With PBEsol, we obtain for Sb substituting for Te in LaCuOTe [P4/nmm] (1 in 8) a computed largest gap near E$_F$ of 0.916 eV and a computed energy gap between occupied and unoccupied states of 0.000 eV. Experimentally, undoped LaCuOTe (P4/nmm) has a band gap of 2.31 eV (298 K, bulk sample).

With PBE0, we obtain for a neutral oxygen-site vacancy (next to 2 Ge and 1 Ti) in Ge2 O8 Sn1 Ti1 [Cmmm] (supercell size: 24 atoms) a computed largest gap near E$_F$ of 1.736 eV and a computed energy gap between occupied and unoccupied states of 1.736 eV.

Calculations on wollastonite (CaSiO3) [P-1] with r2SCAN yield a computed largest gap near E$_F$ of 5.527 eV and a computed energy gap between occupied and unoccupied states of 5.527 eV.

Calculations on a neutral silicon-site vacancy in alpha-quartz SiO$_2$ (supercell size: 27 atoms) with HSE06@PBE yield a computed largest gap near E$_F$ of 3.976 eV, a computed energy gap between occupied and unoccupied states of 0.981 eV, a M$_{tot}$ per cell of 4 μ_B and a maximum atom-resolved spin moment of 0.584 μ_B. Experimentally, undoped SiO2 (quartz, P3121) has a band gap of 9.0 eV (approximate).

Calculations on Hg1 S6 Se2 Zn7 [Cm] with PBEsol yield a computed largest gap near E$_F$ of 1.063 eV and a computed energy gap between occupied and unoccupied states of 1.063 eV.

Calculations on wurtzite CuH with r2SCAN yield a computed largest gap near E$_F$ of 0.840 eV and a computed energy gap between occupied and unoccupied states of 0.840 eV.

Calculations on a neutral native magnesium interstitial in Mg1 O3 Ti1 [P$\bar{1}$] (supercell size: 30 atoms) with B3LYP yield a computed largest gap near E$_F$ of 4.472 eV and a computed energy gap between occupied and unoccupied states of 0.829 eV. Experimentally, undoped Mg1 O3 Ti1 (R-3) has a band gap of 3.7 eV (298 K).

Calculations on a lead-for-antimony substitution in S3 Sb2 [R$\bar{3}$m] (doped with 12.5% lead and biaxially strained by -0.5% in the (0001) plane) with PBE+D3(BJ) yield a computed largest gap near E$_F$ of 0.250 eV and a computed energy gap between occupied and unoccupied states of 0.000 eV. When undoped S3 Sb2 (orthorhombic stibnite, Pnma) is measured, the band gap is 1.7 eV (single crystal, optical absorption).

Calculations on a mercury-for-gallium substitution in Ga1 In1 P2 [Pmn2$_1$] (1 out of 8) with r2SCAN+rVV10 yield a computed largest gap near E$_F$ of 1.271 eV and a computed energy gap between occupied and unoccupied states of 0.000 eV. Measurements on undoped Ga1 In1 P2 (alloy, F-43m) find a band gap of 1.9 eV (295 K).

Calculations on a germanium-for-aluminum substitution in a sheet of Al1 S1 (1 out of 18) with HSE06 yield a computed largest gap near E$_F$ of 2.628 eV and a maximum atom-resolved spin moment of 0.159 μ_B.

With PBE+D4, we obtain for neutral antisite mercury on the zinc sublattice (site 2 of 2) in Cd1 Hg2 Te5 Zn2 [Cm] (supercell size: 30 atoms) a computed largest gap near E$_F$ of 0.297 eV and a computed energy gap between occupied and unoccupied states of 0.297 eV.

With HSE06@PBE, we obtain for Br2 Cd1 Hg1 I2 [P$\bar{4}$m2] a computed largest gap near E$_F$ of 2.210 eV and a computed energy gap between occupied and unoccupied states of 2.210 eV.

Calculations on a neutral Ti vacancy (site 2 of 2) in BaSr2Ti2SnO9 [P3m1] (30-atom cell) with PBE yield a computed largest gap near E$_F$ of 2.065 eV and a computed energy gap between occupied and unoccupied states of 0.000 eV.

Calculations on an antimony-for-tin substitution in γ-SnF$_2$ [P4$_1$2$_1$2] (1 out of 8) with rSCAN yield a computed largest gap near E$_F$ of 2.153 eV and a computed energy gap between occupied and unoccupied states of 0.812 eV.

Calculations on In substituting for Sn in inverse spinel Mg2SnO4 [Imma] (1 in 4) with HSE03 yield a computed largest gap near E$_F$ of 3.218 eV, a computed energy gap between occupied and unoccupied states of 0.334 eV, a M$_{tot}$ per cell of 1 μ_B and a maximum atom-resolved spin moment of 0.307 μ_B.

Calculations on a palladium-for-lithium substitution in ferroelectric LiTaO$_3$ (1 out of 8) with B3LYP (remark: doubtful) yield a computed largest gap near E$_F$ of 1.585 eV. In the lab, undoped LiTaO3 (R3c) shows a band gap of 4.7 eV.

With HSE06, we obtain for a tellurium-for-iodine substitution (site 1 of 3) in Br3 Cs2 I3 Mg2 [Pm] (16.7% Te substitution) a computed largest gap near E$_F$ of 3.254 eV and a computed energy gap between occupied and unoccupied states of 0.000 eV.

Calculations on a neutral chlorine-site vacancy in Br1 Cl2 Na3 [I4/mmm] (supercell size: 30 atoms) with PBEsol+D3 yield a computed largest gap near E$_F$ of 3.569 eV and a computed energy gap between occupied and unoccupied states of 0.180 eV.

Calculations on a neutral native nitrogen interstitial in B1 N1 [P$\bar{6}$m2] (supercell size: 36 atoms) with rev-vdW-DF2 yield a computed largest gap near E$_F$ of 3.820 eV and a computed energy gap between occupied and unoccupied states of 0.000 eV. Measurements on undoped B1 N1 (P-6m2) find an optical gap of 6.04 eV (deep-UV cryogenic micro-photoluminescence of the exciton).

Calculations on a neutral K vacancy (14-fold site) in K3Au3Sb2 [R-3m] (32-atom cell) with PBE+D3(BJ) yield a computed largest gap near E$_F$ of 0.836 eV and a computed energy gap between occupied and unoccupied states of 0.000 eV.

Calculations on Bi substituting for Zn (next to 3 S and 1 Se) in Zn2SSe [R3m] (1 in 14) with HSE06@PBE yield a computed largest gap near E$_F$ of 1.642 eV, a computed energy gap between occupied and unoccupied states of 0.851 eV, a M$_{tot}$ per cell of 1 μ_B and a maximum atom-resolved spin moment of 0.234 μ_B.

Calculations on a germanium-for-tin substitution in vacancy-ordered double perovskite Cs$_2$SnI$_6$ (1 out of 4) with rSCAN yield a computed largest gap near E$_F$ of 2.326 eV and a computed energy gap between occupied and unoccupied states of 0.274 eV.

With PBEsol, we obtain for Se substituting for Br (site 1 of 2) in CuHgSBr [Pmma] (12.5% Se) (remark: doubtful: the moment doesn't fit the electron count, so bands are partly filled on this k-mesh) a computed largest gap near E$_F$ of 0.817 eV and a computed energy gap between occupied and unoccupied states of 0.000 eV.

Calculations on CuPt-ordered AlGaAs2 [R3m] with HSE06@PBE yield a computed largest gap near E$_F$ of 1.357 eV and a computed energy gap between occupied and unoccupied states of 1.357 eV.